Calculated properties

Q: What does PET-OMat-S (machine-learned potential) give for CuAuBr2 [R-3m] (remark: without LO-TO splitting)?
A: The highest zone-center phonon is 136 cm-1.

Q: What does LDA give for cubic BaZrO3 (+2.4% strain along [111], no Poisson relaxation) (remark: without LO-TO splitting)?
A: The highest zone-center phonon is 501 cm-1.
Measurements on unstrained BaZrO3 (cubic perovskite, Pm-3m) find a highest zone-centre phonon of 516 cm⁻¹ (single crystal, infrared reflectivity with Kramers-Kronig analysis).

Q: What does GFN1-xTB (tight binding) give for a sheet of PtSSe (under an in-plane biaxial strain of -0.8%) (remark: without LO-TO splitting)?
A: The highest zone-center phonon is 301 cm-1.

Q: What does MACE-MPA-0 (machine-learned potential) give for YAl3O6 [C2/m] (remark: without LO-TO splitting)?
A: The highest zone-center phonon is 843 cm-1.

Task: estimate the PET-MAD-S 1.6+D3(BJ) (machine-learned potential) result for ordered SnSe1.25S0.75 [#156] (remark: without LO-TO splitting).
Answer: highest zone-center phonon 314 cm-1

Q: What does GFN1-xTB (tight binding) give for In4Ga3AlN8 [Pm] (remark: without LO-TO splitting)?
A: The highest zone-center phonon is 500 cm-1.

Q: What does PBEsol give for InBPAs [#160] (remark: without LO-TO splitting)?
A: The highest zone-center phonon is 707 cm-1.

Q: What does LDA give for Bi2Pd [I4/mmm] (+2.4% biaxial strain in the (001) plane) (remark: without LO-TO splitting)?
A: The highest zone-center phonon is 107 cm-1.

Task: estimate the PBEsol result for GaBAs2 [#160] (biaxial ε_∥ = +2%, (10-10) plane) (remark: without LO-TO splitting).
Answer: highest zone-center phonon 611 cm-1

Q: What does SevenNet-0 (machine-learned potential) give for Co3Pt2Cu3Al8 [#25] (remark: without LO-TO splitting)?
A: The highest zone-center phonon is 356 cm-1.

Q: What does PBEsol give for ordered W0.5Mo0.5 [#65] ((001)-plane biaxial strain: -4.5%, cell clamped out of plane) (remark: without LO-TO splitting)?
A: The highest zone-center phonon is 286 cm-1.

Q: What does PBE+D3(BJ) give for WSnS4 [#164] (remark: without LO-TO splitting)?
A: The highest zone-center phonon is 406 cm-1.

Q: What does SevenNet-l3i5 (machine-learned potential) give for PtNi2 [I4/mmm] (remark: without LO-TO splitting)?
A: The highest zone-center phonon is 239 cm-1.

Task: estimate the PET-MAD-S 1.6 (machine-learned potential) result for CuTa [#63] (remark: doubtful: it relaxed to a cell whose proportions differ from the given one's by over 8%; without LO-TO splitting).
Answer: highest zone-center phonon 279 cm-1

Task: estimate the SevenNet-l3i5 (machine-learned potential) result for Ca2PbSnO6 [#123] (remark: without LO-TO splitting).
Answer: highest zone-center phonon 713 cm-1

Task: estimate the PBE result for CeCuSiH [#164] (remark: without LO-TO splitting).
Answer: highest zone-center phonon 1006 cm-1